Calculated properties

## tetragonal Ba₃ZnAs₂O (P4/mmm), at 1 GPa
PBE0 results
theoretical band gap: 1.76 eV

## Ti5FeSn2O (Cm)
SOGGA results
density of states within about 0.2 eV of the Fermi level: 0.917 states/eV per atom
spin polarisation near the Fermi level: -8.52 %
largest spin moment on one atom: 2.417 μB

## rhombohedral ordered YTe₀.₅S₀.₅ (R3̄m)
DFT-HSE06 results
lowest optical phonon at the zone centre (negative if imaginary): 120.0 cm⁻¹

## cubic Nb₃Au (Pm3̄n)
AM05 results
density of states within about 0.2 eV of the Fermi level: 1.484 states/eV per atom

## triclinic ordered Hf₀.₂₅Zr₀.₇₅O₂ (P1)
DFT-r2SCAN results
formation energy: -3.82 eV/atom

## γ-GaSe (R3m)
r2SCAN+D3(BJ) results
volume: 24.5 Å³/atom
experimental value: GaSe (P63/mmc): volume = 24.13 Å³/atom (diffraction)

## cubic ordered Cs₀.₇₅Rb₀.₂₅Cl (Im3̄m)
DFT (LDA) results
formation energy: -2.16 eV/atom

## triclinic NaSO₄ (P1̄)
DFT-HSE06 results
lattice constant a: 4.862 Å
lattice constant b: 5.681 Å
lattice constant c: 6.061 Å
density: 2.523 g/cm³
mean distance to the nearest neighbour: 1.590 Å
experimental value: a = 4.78, b = 5.575, c = 6.091 Å (single crystal, 150 K, single-crystal X-ray diffraction, on the paper's own axes), density = 2.4 g/cm³ (298 K)

## tetragonal Ir₈Ga (I4/mmm)
MACE-MPA-0 (machine-learned potential) results
volume: 14.4 Å³/atom

## monoclinic Rb₂SrSn₂S₄ (C2/m)
DFT-HSE06 results
lattice constant a: 17.84 Å
lattice constant b: 4.131 Å
lattice constant c: 8.493 Å
density: 3.718 g/cm³
mean distance to the nearest neighbour: 2.757 Å
β of the conventional cell: 117.0 °

## orthorhombic LaAlC (Cmcm)
DFT (LDA) results
remark: doubtful: it includes the strain energy of another functional's geometry
formation energy: -0.23 eV/atom

## hexagonal LaZnSi (P6̄m2)
SCAN+rVV10 results
density of states within about 0.2 eV of the Fermi level: 0.645 states/eV per atom
mean Fermi velocity: 3.605 10⁵ m/s